Simulation summary

compound & space group & theory & result & lab value \\
\hline
orthorhombic HAsO$_{2}$ & Pna2$_{1}$ & r2SCAN+rVV10 & occupation n_1s per H atom 0.3; occupied H 1s band centre relative to the VBM -6.79 eV; occupation n_4s per As atom 1.4; occupied As 4s band centre relative to the VBM -7.18 eV; occupation n_4p per As atom 1.7; occupied As 4p band centre relative to the VBM -3.93 eV & - \\
triclinic C$_{18}$H$_{12}$N$_{2}$O$_{4}$ & P-1 & r2SCAN+rVV10 & volume per atom 10.1 Å^3/atom & volume = 10.91 Å³/atom (295 K, diffraction) \\
rhombohedral intermetallic Ca$_{2}$Ag$_{12}$Ga$_{5}$ & R-3m & DFT (r2SCAN) & ρ × λ (worst axis) 24.9 ×10⁻¹⁶ Ω m² & - \\
ZrTa6Sn6 & P6/mmm & DFT (r2SCAN) & bulk modulus B 128 GPa & - \\